Experiment gives unstrained GeO2 (rutile, P42/mnm) a band gap of 4.68 eV (10 K, optical absorption). Calculations on rutile germanium oxide in P42/mnm, tetragonal (under uniaxial strain of -1% in the [110] direction) with B3LYP yield a calculated direct band gap of 4.028 eV. With HSE06+D3(BJ), we obtain for alpha-hafnium nitride bromide a calculated direct band gap of 3.228 eV. With B1WC, we obtain for ordered AlP0.75Sb0.25 in Amm2, orthorhombic (under uniaxial strain of +2% in the [100] direction) a calculated direct band gap of 1.361 eV. With HISS, we obtain for InBAl6N8 in P3m1, trigonal a calculated direct band gap of 3.048 eV. Calculations on Rb2PtSe2 in Immm with SOGGA yield a calculated direct band gap of 1.565 eV. Calculations on AlB2N3 in Imm2, orthorhombic (at 10 GPa) with WC yield a calculated direct band gap of 3.233 eV. Experiment gives unstrained CeO2 (cubic fluorite, Fm-3m) a smallest direct gap of 3.27 eV (powder, UV-vis absorption). With DD-r2SCANH, we obtain for ceria (cerium(IV) oxide) in Fm-3m, cubic (ε_biax = +2% in the (001) plane, all other strains zero) a calculated direct band gap of 3.178 eV. With HISS, we obtain for Mg4TeSe3 in Pm-3m (-1% biaxial strain in the (111) plane) a calculated direct band gap of 2.402 eV, a strain energy of 1.893 meV/atom and a mean biaxial stress (tension positive) of -1.408 GPa. With TPSS, we obtain for ZrTiSnSe6 in P3m1, trigonal (under uniaxial strain of +1.5% in the [0001] direction, other dimensions fixed) (remark: doubtful: the gap is so narrow that the bands may be crossed or inverted) a calculated direct band gap of 0.273 eV. With DD-PBE0, we obtain for Rb4H4TeS3 in Cm a calculated direct band gap of 3.347 eV. Calculations on ordered Cd0.5Zn0.5SiAs2 in I-4, tetragonal (biaxially strained by +1% in the (100) plane) with r²SCAN yield a calculated direct band gap of 1.243 eV. With HSE12, we obtain for Cs2La2SSe3 in P3m1 (+0.75% biaxial strain in the (0001) plane) a calculated direct band gap of 3.703 eV. With HISS+SOC, we obtain for Na2AgCl3 in Immm, orthorhombic a calculated direct band gap of 5.308 eV. Calculations on ordered Hf0.5Zr0.5O2 in I-4m2, tetragonal (at 2.5 GPa) with LDA yield a calculated direct band gap of 4.179 eV. When AgGaS2 (I-42d) is measured, the band gap is 2.73 eV (direct). Calculations on chalcopyrite AgGaS2 in I-42d with HSE12s yield a calculated direct band gap of 2.434 eV. With GGA-PBEsol, we obtain for AcHgO6I in P312, trigonal a calculated direct band gap of 1.555 eV.